crystal	symmetry	case	method	remark	result	measured
HgMg2S3	No. 186	-	PBE+D3	-	average electron effective mass 0.18 m_0	-
AlN3Sc2	No. 119	-	DFT-LDA	-	mean atomic volume 13 Å^3/atom	-
LiNO3	R3m	-	GGA-PBEsol	-	mean atomic volume 11 Å^3/atom	-
FeZnO2	C2/m	-	GGA-PBEsol	not the ground state	max. atomic spin moment ms 3.487 μB	-
ordered Cd0.5Hg0.5S0.75Se0.25	No. 156	biaxial ε∥ = -2%, (10-10) plane	GGA-PBE	-	mean atomic volume 27 Å^3/atom	-
AlB2-type B2Ta	-	-	GGA-PBEsol	-	mass density 12.39 g/cm³; mean nearest-neighbour distance 1.997 angstrom; cell parameter a 3.087 angstrom; lattice parameter c 3.290 angstrom; ⟨dNN⟩ (Ta site, 12-fold coordination) 2.425 angstrom	density = 12.6 g/cm³ (298 K), a = 3.098, c = 3.241 Å (AlB2 type)
PdNiSi2	Pmn21	-	PET-OMAD-S (machine-learned potential)	-	mean atomic volume 13 Å^3/atom	-
ordered HfNbSi1.5Ge0.5	No. 6	-	WC	-	calculated band gap Eg 0.0 eV	-
GeSi2N4	Cc	+0.5% biaxial strain in the (010) plane	PET-OMAD-S (machine-learned potential)	-	mean atomic volume 10 Å^3/atom	-
AlFeP2S6	-	sheet, +2.4% uniaxial strain along a shortest lattice vector	GGA-PBEsol	-	max. atomic spin moment ms 2.684 μB; E(ε) − E(0) 3.676 meV per atom; 2D uniaxial stress σ (positive in tension) 1.728 N/m	-
cubic Laves phase Co2Ta	-	-	GGA-PBEsol	-	magnetic moment per atom 0.2 μB/atom	-
anatase O2Ti	No. 141	uniaxial strain ∥ [001]: +1.2%	PET-MAD-S 1.6 (machine-learned potential)	-	mean atomic volume 11 Å^3/atom	unstrained O2Ti (I41/amd): volume = 11.36 Å³/atom (diffraction)
Sc2PN	P4/mmm	-	MACE-MPA-0 (machine-learned potential)	-	enthalpy of formation -1.3 eV per atom	-
C2SiTi	No. 156	biaxial ε∥ = +0.75%, (0001) plane	GGA-PBEsol	doubtful	average electron effective mass 0.26 m_0	-
ordered Mg0.5Zn0.5SiO3	No. 146	biaxial ε∥ = +1%, (10-10) plane	GGA-PBEsol	-	average electron effective mass 0.38 m_0	-
C2NbV	No. 123	-	r²SCAN	-	mass density 6.814 g/cm³; mean nearest-neighbour distance 2.165 angstrom	-
zinc-blende SiGe	F-43m	-2% uniaxial strain along [111]	optB86b-vdW	doubtful: the k-points may have missed a band edge, or a crossing of bands	average electron effective mass 0.28 m_0	-
AlGa2N3	No. 186	-	PBEsol+D3(BJ)	-	directionally averaged hole effective mass (harmonic mean) 0.597 m_0	-
tetragonal O3PbTi	-	biaxial ε∥ = +1%, (001) plane	GGA-PBE	-	lowest zone-center optical phonon frequency (negative if imaginary) 94.31 cm^-1; relative permittivity εr (electronic contribution, averaged over directions) 6.210; orientationally averaged refractive index in the long-wavelength limit 2.492; optical anisotropy Δn (ne − no) -0.079	unstrained O3PbTi (P4mm): electronic permittivity = 6.25, refractive index = 2.668 (ceramic, at 633 nm, 300 K, ellipsometry)
HfO3Pb	No. 160	-	LAK	-	calculated band gap Eg 3.7 eV	HfO3Pb (perovskite, Pbam): band gap = 3.4 eV (optical measurement)
HfO6Ti2	No. 21	at 2 gigapascals	DFT-LDA	-	calculated band gap Eg 3.7 eV	-
ordered AlP0.875As0.125	No. 8	-	PET-OMAD-S (machine-learned potential)	-	lowest zone-center optical phonon frequency (negative if imaginary) 62.27 cm^-1	-
ordered W0.5Mo0.5N	No. 25	-	SevenNet-l3i5 (machine-learned potential)	-	enthalpy of formation -0.2 eV per atom	-
SeSnTe	-	free-standing 2D crystal	GGA-PBE	doubtful	WF 5.3 eV	-